* LuCuGe (P63/mmc), no spin: r2SCAN formation energy -0.7 eV/atom
* Ba4Cd5Bi8 (C2/m), no spin: r2SCAN formation energy -0.6 eV/atom
* AlMoO4 (C2/m): r2SCAN+U formation energy -2.5 eV/atom
* VMoCr2Ge (R3m): r2SCAN formation energy -0.1 eV/atom
* HfTiAs (Pnma): r2SCAN formation energy -1.0 eV/atom
* Ba2Pt4CuSn (I-42m): r2SCAN formation energy -0.2 eV/atom
* LiFeO2 (lithium iron(III) oxide) (Cccm): r2SCAN formation energy -1.9 eV/atom [experiment: LiFeO2 (cubic, Fm-3m): formation enthalpy -769 kJ/mol, or -1.993 eV/atom (298 K)]
* Li3CuSiSe4 (P-43m): HSE06 formation energy -0.7 eV/atom
* Pb2CdF6 (P-3m1): HSE06 formation energy -2.4 eV/atom
* SnNb5Se8 (C2/m): r2SCAN formation energy -0.9 eV/atom
* Na2Li3CuO4 (C2/m): r2SCAN formation energy -1.5 eV/atom
* Co2SnS4 (I-42m): r2SCAN formation energy -0.5 eV/atom
* Ag2Se (silver selenide) (Cmcm): r2SCAN formation energy -0.1 eV/atom [experiment: Ag2Se (P212121): formation enthalpy -43 kJ/mol (298 K, thermochemical tables)]
* YThBi (P4/nmm): r2SCAN+rVV10 formation energy -0.6 eV/atom
* Nb5Si3C (P63/mcm): PBE formation energy -0.7 eV/atom
* LaMg5P4 (P-3m1): r2SCAN formation energy -1.0 eV/atom